When cubic yttrium oxyfluoride (space group F-43m, no. 216) is calculated with r²SCAN, the crystal density is 5.28 g cm⁻³, the energy relative to the most stable decomposition products is 47 meV per atom and the cohesive energy per atom is 6.78 eV atom⁻¹. As measured, YOF (phase not stated) has a density of 5.18 g/cm³. When Sr2Ga3 (space group Cmcm) is calculated with r²SCAN, the formation enthalpy is -0.55 eV atom⁻¹. When LuFe5Al7 (space group Imm2) is calculated with r²SCAN, the magnetization M is 0.80 μB per atom. When Sc4Ir5In (space group P4/m) is calculated with PBE, the V/N is 16.9 Å³ per atom. When Ca2MoO4 (space group C2/m) is calculated with r²SCAN, the formation enthalpy is -2.72 eV atom⁻¹. We ran HSE06 on Li₂OsNbO₆ (space group R3, no. 146) and found that its V/N is 10.2 Å³ per atom. We ran r2SCAN+D4 on P₂H₄Cl₂ (space group Cm, no. 8) and found that its magnetization M is 0.00 μB per atom. We ran r2SCAN+rVV10 on LiRhTe₂ (space group P-3m1, no. 164) and found that its V/N is 21.4 Å³ per atom. When CsCuF4 (space group P-62m) is calculated with HSE06, the formation enthalpy is -2.04 eV atom⁻¹. When RuVO₄ (space group Cm, no. 8) (nonmagnetic calculation) is calculated with r²SCAN, the V/N is 10.2 Å³ per atom. We ran r²SCAN on MoB2 (space group P63/mmc) (no spin) and found that its compression modulus is 295 GPa. Experiment gives MoB2 (R-3m) a bulk modulus of 296 GPa (powder, synchrotron XRD in diamond anvil cell). When K₃Au₅Tl (space group Imma, no. 74) is calculated with r²SCAN, the V/N is 26.4 Å³ per atom. Measurements on it find a volume of 25.82 Å³/atom (293 K, diffraction). When Mg₃Co₅Ni₄B₆ (space group P2, no. 3) is calculated with r²SCAN, the largest atomic magnetic moment is 1.48 μ_B, the μ_0M is 0.00 T, the Fermi-level spin polarization magnitude is 0.0 % and the energetic preference for ferromagnetism over the lowest-lying alternative ordering is -8 meV per magnetic atom. When Bi₂Ir₃AsS₃ (space group C2, no. 5) is calculated with HSE06, the calculated bandgap energy is 1.31 eV. When double perovskite Ca₂InNbO₆ is calculated with PBE, the formation enthalpy is -2.61 eV atom⁻¹. When TlPb3O4 (space group P4mm) is calculated with r²SCAN, the V/N is 20.1 Å³ per atom.